Crystal & Space group & System & Theory & Result & lab value \\
\hline
AgTi₂ & I4/mmm & - & PBEsol & resistivity times mean free path, ρλ (in the basal plane) 15.88 10⁻¹⁶ Ω m²; resistivity times mean free path, ρλ (along c) 9.898 10⁻¹⁶ Ω m² & - \\
Ga₂PtSr & R-3m & - & r2SCAN & resistivity times mean free path, ρλ (in the basal plane) 9.058 10⁻¹⁶ Ω m²; resistivity times mean free path, ρλ (along c) 28.16 10⁻¹⁶ Ω m² & - \\
Zr₂CdN & R-3m & - & r2SCAN & resistivity times mean free path, ρλ (in the basal plane) 14.08 10⁻¹⁶ Ω m²; resistivity times mean free path, ρλ (along c) 22.59 10⁻¹⁶ Ω m² & - \\
CaPt2B2C & I4/mmm & - & PBEsol & resistivity times mean free path, ρλ (in the basal plane) 26.16 10⁻¹⁶ Ω m²; resistivity times mean free path, ρλ (along c) 27.24 10⁻¹⁶ Ω m²; Poisson's ratio (Hill average) 0.331; longitudinal speed of sound in a polycrystal 5.395 km/s; transverse speed of sound in a polycrystal 2.710 km/s; elastic Debye temperature 387.4 K & - \\
Ag₃Te₂ & P-3m1 & - & PBEsol & resistivity times mean free path, ρλ (in the basal plane) 18.59 10⁻¹⁶ Ω m²; resistivity times mean free path, ρλ (along c) 28.18 10⁻¹⁶ Ω m²; Poisson's ratio (Hill average) 0.409; longitudinal speed of sound in a polycrystal 3.217 km/s; transverse speed of sound in a polycrystal 1.262 km/s; elastic Debye temperature 148.8 K & - \\
VPdGa2 & P4/mmm & on the lattice of VNiGa2 & r2SCAN & resistivity times mean free path, ρλ (in the basal plane) 13.06 10⁻¹⁶ Ω m²; resistivity times mean free path, ρλ (along c) 8.557 10⁻¹⁶ Ω m² & - \\
Nb2Ga & I4/mmm & - & PBEsol & resistivity times mean free path, ρλ (in the basal plane) 14.22 10⁻¹⁶ Ω m²; resistivity times mean free path, ρλ (along c) 5.951 10⁻¹⁶ Ω m² & - \\
AgZnZr & P4/nmm & - & PBEsol & resistivity times mean free path, ρλ (in the basal plane) 10.68 10⁻¹⁶ Ω m²; resistivity times mean free path, ρλ (along c) 13.51 10⁻¹⁶ Ω m²; Poisson's ratio (Hill average) 0.348; longitudinal speed of sound in a polycrystal 4.375 km/s; transverse speed of sound in a polycrystal 2.112 km/s; elastic Debye temperature 271.8 K & - \\
Si₂CGe & P-4m2 & under 7.5 GPa & PBEsol & resistivity times mean free path, ρλ (in the basal plane) 15.41 10⁻¹⁶ Ω m²; resistivity times mean free path, ρλ (along c) 43.05 10⁻¹⁶ Ω m² & - \\
Pt₂Os & P-3m1 & - & BEEF-vdW & resistivity times mean free path, ρλ (in the basal plane) 4.828 10⁻¹⁶ Ω m²; resistivity times mean free path, ρλ (along c) 6.482 10⁻¹⁶ Ω m² & - \\
MgSc2CSn & P4/mmm & - & PBEsol & resistivity times mean free path, ρλ (in the basal plane) 74.56 10⁻¹⁶ Ω m²; resistivity times mean free path, ρλ (along c) 51.81 10⁻¹⁶ Ω m²; Poisson's ratio (Hill average) 0.172; longitudinal speed of sound in a polycrystal 6.712 km/s; transverse speed of sound in a polycrystal 4.223 km/s; elastic Debye temperature 531.3 K & - \\
GaNi₂IrB & P4/mmm & - & PBEsol & resistivity times mean free path, ρλ (in the basal plane) 10.93 10⁻¹⁶ Ω m²; resistivity times mean free path, ρλ (along c) 12.88 10⁻¹⁶ Ω m²; Poisson's ratio (Hill average) 0.387 & - \\
MgBa & P4/mmm & - & PBEsol & resistivity times mean free path, ρλ (in the basal plane) 17.69 10⁻¹⁶ Ω m²; resistivity times mean free path, ρλ (along c) 17.86 10⁻¹⁶ Ω m² & - \\
SrSi₂ & P6₃/mmc & - & PBEsol & resistivity times mean free path, ρλ (in the basal plane) 13.81 10⁻¹⁶ Ω m²; resistivity times mean free path, ρλ (along c) 26.84 10⁻¹⁶ Ω m²; Poisson's ratio (Hill average) 0.300; longitudinal speed of sound in a polycrystal 5.159 km/s; transverse speed of sound in a polycrystal 2.758 km/s; elastic Debye temperature 326.2 K & SrSi2 (P4332): Debye temperature 380 K (polycrystal, from elastic constants, quoted from Hashimoto et al.) \\
fluorite-type NiSi₂ & - & +1.2% equibiaxial strain in (111) & GAM & resistivity times mean free path, ρλ (in the basal plane) 11.81 10⁻¹⁶ Ω m²; resistivity times mean free path, ρλ (along c) 12.94 10⁻¹⁶ Ω m² & - \\
trigonal BaSi₂ & P-3m1 & - & r2SCAN & resistivity times mean free path, ρλ (in the basal plane) 27.18 10⁻¹⁶ Ω m²; resistivity times mean free path, ρλ (along c) 36.53 10⁻¹⁶ Ω m² & - \\
Ag₂PdZr & I4/mmm & - & r2SCAN & resistivity times mean free path, ρλ (in the basal plane) 11.80 10⁻¹⁶ Ω m²; resistivity times mean free path, ρλ (along c) 47.80 10⁻¹⁶ Ω m² & - \\
ZrHfGe & P4/nmm & - & PBEsol & resistivity times mean free path, ρλ (in the basal plane) 14.92 10⁻¹⁶ Ω m²; resistivity times mean free path, ρλ (along c) 16.63 10⁻¹⁶ Ω m²; Poisson's ratio (Hill average) 0.296 & - \\
CuPdTiHf & P4mm & - & r2SCAN & resistivity times mean free path, ρλ (in the basal plane) 12.36 10⁻¹⁶ Ω m²; resistivity times mean free path, ρλ (along c) 14.55 10⁻¹⁶ Ω m² & - \\
LuLaP₂ & P4/mmm & - & PBEsol & resistivity times mean free path, ρλ (in the basal plane) 125.3 10⁻¹⁶ Ω m²; resistivity times mean free path, ρλ (along c) 73.10 10⁻¹⁶ Ω m²; Poisson's ratio (Hill average) 0.231; longitudinal speed of sound in a polycrystal 4.844 km/s; transverse speed of sound in a polycrystal 2.863 km/s; elastic Debye temperature 329.0 K & - \\
Y₂Si & I4/mcm & - & PBEsol & resistivity times mean free path, ρλ (in the basal plane) 15.38 10⁻¹⁶ Ω m²; resistivity times mean free path, ρλ (along c) 14.86 10⁻¹⁶ Ω m²; Poisson's ratio (Hill average) 0.294; longitudinal speed of sound in a polycrystal 4.857 km/s; transverse speed of sound in a polycrystal 2.624 km/s; elastic Debye temperature 299.9 K & - \\
Cu₅Si & P-62m & - & PBEsol & resistivity times mean free path, ρλ (in the basal plane) 8.705 10⁻¹⁶ Ω m²; resistivity times mean free path, ρλ (along c) 7.141 10⁻¹⁶ Ω m²; Poisson's ratio (Hill average) 0.348; longitudinal speed of sound in a polycrystal 5.424 km/s; transverse speed of sound in a polycrystal 2.618 km/s; elastic Debye temperature 389.0 K & - \\
AlTa & P-6m2 & - & PBEsol & resistivity times mean free path, ρλ (in the basal plane) 8.136 10⁻¹⁶ Ω m²; resistivity times mean free path, ρλ (along c) 23.54 10⁻¹⁶ Ω m² & - \\
AuRhMg₄ & P4/mmm & - & PBEsol & resistivity times mean free path, ρλ (in the basal plane) 14.85 10⁻¹⁶ Ω m²; resistivity times mean free path, ρλ (along c) 17.11 10⁻¹⁶ Ω m²; Poisson's ratio (Hill average) 0.264; longitudinal speed of sound in a polycrystal 4.400 km/s; transverse speed of sound in a polycrystal 2.490 km/s; elastic Debye temperature 317.3 K & - \\
NiCu₂Ba & R3m & - & r2SCAN & resistivity times mean free path, ρλ (in the basal plane) 10.12 10⁻¹⁶ Ω m²; resistivity times mean free path, ρλ (along c) 32.07 10⁻¹⁶ Ω m² & - \\
W₂Ti & I4/mmm & - & r2SCAN+rVV10 & resistivity times mean free path, ρλ (in the basal plane) 5.622 10⁻¹⁶ Ω m²; resistivity times mean free path, ρλ (along c) 12.28 10⁻¹⁶ Ω m²; energy relative to the P-3m1 structure 30.62 meV/atom & - \\
CdHfSc₂C & P4/mmm & - & PBEsol & resistivity times mean free path, ρλ (in the basal plane) 32.79 10⁻¹⁶ Ω m²; resistivity times mean free path, ρλ (along c) 32.99 10⁻¹⁶ Ω m²; Poisson's ratio (Hill average) 0.204; longitudinal speed of sound in a polycrystal 5.675 km/s; transverse speed of sound in a polycrystal 3.461 km/s; elastic Debye temperature 434.0 K & - \\
Sc₂N & P-3m1 & - & r2SCAN & resistivity times mean free path, ρλ (in the basal plane) 12.56 10⁻¹⁶ Ω m²; resistivity times mean free path, ρλ (along c) 16.45 10⁻¹⁶ Ω m² & - \\
ZnYSn2 & P4/mmm & on the lattice of MgYSn2 & r2SCAN & resistivity times mean free path, ρλ (in the basal plane) 10.40 10⁻¹⁶ Ω m²; resistivity times mean free path, ρλ (along c) 13.56 10⁻¹⁶ Ω m² & - \\
MgZr₂ & I4/mmm & in the Zr₂Cd lattice & r2SCAN & resistivity times mean free path, ρλ (in the basal plane) 11.54 10⁻¹⁶ Ω m² & - \\
Cu₂InNi & I-4m2 & - & r2SCAN & resistivity times mean free path, ρλ (in the basal plane) 7.769 10⁻¹⁶ Ω m²; resistivity times mean free path, ρλ (along c) 6.948 10⁻¹⁶ Ω m² & - \\
CuAuLaCa & P3m1 & - & r2SCAN & resistivity times mean free path, ρλ (in the basal plane) 15.52 10⁻¹⁶ Ω m²; resistivity times mean free path, ρλ (along c) 17.42 10⁻¹⁶ Ω m² & - \\